Simulation summary

| Crystal | Symmetry | Functional | Remark | Maximum zone-center phonon frequency (no LO-TO splitting) [cm-1] | experiment |
|---|---|---|---|---|---|
| 3R-MoTe2 | R3m | r2SCAN+rVV10 | without LO-TO splitting | 289 | MoTe2 (P63/mmc): highest zone-centre phonon 290 cm⁻¹ (micro-Raman) |
| alpha-Rh₂As | - | r²SCAN | without LO-TO splitting | 243 | - |
| SrLaAsTe | R3m, No. 160 | r2SCAN+rVV10 | without LO-TO splitting | 162 | - |
| Ba₄Cu₃SnO₉ | Pm3̄n, No. 223 | r²SCAN | without LO-TO splitting | 668 | - |
| CuMgPu₂O₈ | Cmmm, No. 65 | r²SCAN | has imaginary modes; without LO-TO splitting | 698 | - |
| Ca₂BiNbO₆ | Cmc2₁, No. 36 | r²SCAN | without LO-TO splitting | 842 | - |
| KYO2 | R-3m | r²SCAN | without LO-TO splitting | 480 | - |
| thallium chloride | Cmcm, No. 63 | r2SCAN+rVV10 | without LO-TO splitting | 112 | - |
| Ni₂PdF₆ | P3̄1m, No. 162 | r2SCAN+U | without LO-TO splitting | 490 | - |
| Ca(SCN)₂·2H₂O | Pnma, No. 62 | r2SCAN+rVV10 | without LO-TO splitting | 3521 | - |
| HfTi₇N₈ | Fm3̄m, No. 225 | r²SCAN | without LO-TO splitting | 668 | - |
| Ca₂GeSe₃ | Immm, No. 71 | r2SCAN+rVV10 | has imaginary modes; without LO-TO splitting | 222 | - |
| TiVMoO₆ | P4₂nm, No. 102 | r2SCAN+U | has imaginary modes; without LO-TO splitting | 790 | - |
| sodium hexahydroxyplatinate | P3̄, No. 147 | r2SCAN+rVV10 | without LO-TO splitting | 3539 | - |
| MnPt2O6 | P-31m | r²SCAN | without LO-TO splitting | 671 | - |
| Ba4Te3Se | Cmmm | r2SCAN+rVV10 | without LO-TO splitting | 124 | - |
| Ba₃SnNb₂O₉ | P3̄m1, No. 164 | r²SCAN | has imaginary modes; without LO-TO splitting | 757 | - |
| Na5Pr4Si4O16F | I-4 | r²SCAN | without LO-TO splitting | 957 | - |
| beta-germanium disulfide | P2₁/c, No. 14 | r2SCAN+rVV10 | without LO-TO splitting | 455 | - |
| Zr₃O | P6₃22, No. 182 | r²SCAN | without LO-TO splitting | 425 | - |
| HfCoAs | Pnma, No. 62 | r²SCAN | without LO-TO splitting | 286 | - |
| NiScGaO₄ | Imma, No. 74 | r2SCAN+U | without LO-TO splitting | 719 | - |
| Cu₂HgSnTeS₃ | Cm, No. 8 | r²SCAN | without LO-TO splitting | 322 | - |
| Mg₂Te₃ | C2/c, No. 15 | r2SCAN+rVV10 | without LO-TO splitting | 239 | - |
| A15 Zr₃Sn | Pm3̄n, No. 223 | r²SCAN | without LO-TO splitting | 240 | - |
| CrBAsO | Pmc2₁, No. 26 | r²SCAN | has imaginary modes; without LO-TO splitting | 829 | - |
| Na₂SrV₄O₁₂ | P4/nbm, No. 125 | r²SCAN | without LO-TO splitting | 986 | - |
| Sr2La2O5 | Cmce | r²SCAN | without LO-TO splitting | 516 | - |
| CuGaRhO₄ | P4₁22, No. 91 | r²SCAN | without LO-TO splitting | 624 | - |
| TiS | P63/mmc | r²SCAN | without LO-TO splitting | 347 | - |
| CsScMo2O8 | P-3m1 | r²SCAN | without LO-TO splitting | 986 | - |
| LaYTe₃ | Cmcm, No. 63 | r2SCAN+rVV10 | without LO-TO splitting | 189 | - |